Computed values

magnesium copper titanium sulfide (MgCu2TiS4) (space group #82)
functional: HLE17
remark: doubtful
conduction-band effective mass: 1.61 m0

Sr-Nb-Ir compound SrNbIr (space group #129), (1 0 0)-oriented surface, 9.1 Å thin film
functional: r²SCAN
DOS near E_F (about ±0.2 eV): 1.100 states/eV per atom

trinickel carbide (Ni3C) (space group #182), neutral C-on-Ni antisite defect (C_Ni), 24-site supercell
functional: vdW-DF3-opt1
DOS near E_F (about ±0.4 eV): 0.679 states/eV per atom

cadmium zinc tin oxide (Cd3ZnSn2O8) (space group #6), neutral O vacancy (V_O) (site 3 of 8), 28-site supercell
functional: N12
calculated max. energy gap near E_F: 0.250 eV
calculated electronic gap between occupied and empty levels: 0.250 eV

CrSiTe3 (space group R-3)
functional: LDA
net magnetic moment μ: 0.60 Bohr magnetons per atom
experiment: saturation moment per atom 0.572 μB (single crystal, 2 K, SQUID magnetometry)

pentatantalum trisilicide (Ta5Si3) (space group #69)
functional: TM
DOS near E_F (about ±0.4 eV): 0.369 states/eV per atom

B2 C1 Pt2 Th1(1 0 0) (space group #139), 7.6 Å thin film
functional: HSE
remark: doubtful: it includes the strain energy of another functional's geometry
surface energy per unit area: 2.25 J m-2

Ta2RuRhCo2Al2 (space group P-4m2)
functional: r²SCAN
net magnetic moment μ: 0.38 Bohr magnetons per atom

Zr3AlC2 MAX phase, substitutional P on the C site (P_C), on 1 of 12 sublattice sites
functional: r²SCAN
DOS near E_F (about ±0.4 eV): 0.276 states/eV per atom

As4 Ga4 In1 N1(11-20) (space group #160), 3.9 Å thin film
functional: HSE
electron affinity (EA): 3.23 eV

scandium bismuth telluride (Sc5Bi4Te) (space group #87)
functional: HSE
DOS near E_F (about ±0.4 eV): 0.276 states/eV per atom

indium aluminum arsenide (In5Al2As7) (space group #119), substitutional Ti on the In site (Ti_In) (site 3 of 3), on 1 of 10 sublattice sites
functional: r²SCAN
cell spin magnetic moment: 1 μB
maximum local spin moment: 0.875 μB

F2 O6 P2 Zr1 (space group #147), neutral P vacancy (V_P), 33-site supercell
functional: r2SCAN+D3(BJ)
average displacement of first-nearest-neighbor atoms away from the defect site: -0.298 Å
maximum change in position of a host atom: 1.016 Å

magnesium silver fluoride (Mg2AgF5) (space group #63), neutral F vacancy (V_F) (site 3 of 3), relative to the pure elements, supercell of 48 atoms
functional: GGA-PBEsol
ΔE_f: 4.70 eV

BaAlGaO4 (space group P63)
functional: r²SCAN
atomic volume: 15.4 Å3/atom

MnWFeB2 (space group Cmmm)
functional: GGA-PBEsol
mean bond length at the W site for 6-fold coordination: 2.309 Å

C1 Ge1 Si1 (space group #8), substitutional B on the C site (B_C) (site 1 of 2), on 1 of 12 sublattice sites
functional: r²SCAN
energy of substitution: -1.28 eV

S1 Sc1 Se1(1 1 0) (space group #12), 14.5 Å thin film
functional: HSE
ionization potential: 4.68 eV

As1 I5 Pb4(0 1 0) (space group #12), 8.9 Å thin film
functional: HSE
nearest-neighbor distance averaged over all atoms: 2.972 Å
film thickness measured between the outermost atomic centers: 7.434 Å
min. internuclear distance: 2.830 Å

tantalum niobium boride (Ta2NbB4) (space group #1)
functional: HSE
ΔH_f: -0.90 eV per atom

ZrIrP (space group Pnma), (100) surface, 13.0 Å film
functional: HSE
remark: doubtful: it includes the strain energy of another functional's geometry
surface energy per unit area: 2.61 J m-2

ScAuAgGa, (110) film, about 9 Å thick, with Zn for the outermost Ag
functional: HSE
DOS near E_F (about ±0.2 eV): 0.341 states/eV per atom

radium oxide (RaO) (space group #225)
functional: r²SCAN
ΔH_f: -2.57 eV per atom

Ba-Ag compound BaAg12 (space group #12), neutral interstitial Ag (Ag_i), 26-site supercell
functional: r²SCAN
DOS near E_F (about ±0.4 eV): 0.273 states/eV per atom

Sc-Pd-Ni compound Sc5PdNi4 (space group #123)
functional: GGA-PBEsol
bulk modulus B: 120 GPa

Co2 Hf1 Ir2 Ti1 Zn2 (space group #115), neutral Zn vacancy (V_Zn) (site 1 of 2), 32-site supercell
functional: r²SCAN
remark: doubtful: the average over energy may be far from the value at the Fermi level itself, and can even change the other way
DOS near E_F (about ±0.4 eV): 0.366 states/eV per atom

ScHf3Te8 (space group C2/m), sheet, 2 layers
functional: HISS
DOS near E_F (about ±0.2 eV): 0.185 states/eV per atom

Cs2VCl4Br2 (space group I4/mmm), (100) surface, 11.0 Å film
functional: HSE
calculated VBM–CBM gap: 2.06 eV

C15 TaCr2, substitutional Pt on the Ta site (Pt_Ta), on 1 of 8 sublattice sites
functional: r²SCAN
DOS near E_F (about ±0.4 eV): 0.899 states/eV per atom

titanium tantalum carbide (Ti2Ta2C3) (space group #2), substitutional Sc on the Ta site (Sc_Ta), on 1 of 8 sublattice sites
functional: r²SCAN
energy of substitution: -0.09 eV

wolframite-type nickel(II) molybdate (space group #13), substitutional Ta on the Ni site (Ta_Ni), on 1 of 4 sublattice sites
functional: r²SCAN
remark: not the ground state; doubtful
cell spin magnetic moment: 3 μB
maximum local spin moment: 1.578 μB

Rh3Ni (space group I4/mmm)
functional: PBEsol+DMFT
largest persistent d-electron local moment in the paramagnet: 0.281 μB
largest instantaneous d-shell magnetic moment: 1.304 μB